Computed values

At the G0W0 from r2SCAN level, rock-salt KCl (space group Fm-3m) (on the r2SCAN+rVV10 structure) shows a calculated band gap of 8.60 eV. When it is measured, the band gap is 8.7 eV.

At the SCAN level, zinc antimonate (ZnSb2O6) (space group P42/mnm) shows a volume per atom of 11.3 A^3/atom. Experiment gives it a volume of 11.19 Å³/atom (diffraction).

At the DFT-r2SCAN level, spinel MnFe2O4 (space group Fd-3m) shows a cohesive energy of 5.20 eV/atom.

According to r2SCANh, Rh2Si (space group Pnma) has a spin magnetic moment of Rh of 0.24 μ_B.

At the DFT-PBEsol level, alpha′-V2NaO5 (remark: of the electrons alone, at long wavelengths) shows a refractive index of 2.82 and a double refraction of 1.33.

At the r2SCAN+D4 level, Sn2Na3ClF6 (space group R-3c) shows a ΔHf of -2.60 eV/atom.

At the DFT (LDA) level, potassium fluoride (KF) (space group Fm-3m) shows a ΔHf of -2.92 eV/atom. In the lab, KF (Fm-3m) shows a formation enthalpy of -134.5 kcal/mol, or -2.916 eV/atom (from solid metal and gaseous halogen).

At the r2SCAN+D3 level, orthorhombic ZnSb (space group Pbca) shows a longitudinal acoustic velocity (vL) of 4.06 km s⁻¹, a transverse sound velocity of 2.36 km s⁻¹ and a θ_Debye of 270 K. When it is measured, the longitudinal speed of sound is 4.088 km/s (polycrystal, 295 K, ultrasonic pulse-echo), the transverse speed of sound is 2.206 km/s (polycrystal, 295 K, ultrasonic pulse-echo) and the Debye temperature is 225 K (orthorhombic, 80 K).

According to rev-vdW-DF2, szomolnokite (FeSO4·H2O) (space group C2/c) has a volume per atom of 10.1 A^3/atom. Measurements on FeSO4·H2O (C2/c) find a volume of 10.12 Å³/atom (298 K, diffraction).

According to DFT-HSE06, Cd4As2Br3 (space group Pa-3) has a unit cell dimension a of 12.863 Å. When it is measured, a = 12.625 Å (150 K, diffraction).

At the PBE0 level, cobalt(II) fluoride (CoF2) (space group P42/mnm) (remark: in its own antiferromagnetic order) shows a magnetic moment of 0.00 μB per atom.

At the DFT-PBEsol level, rhombohedral silver tantalate (space group R3c) shows a ΔHf of -2.02 eV/atom.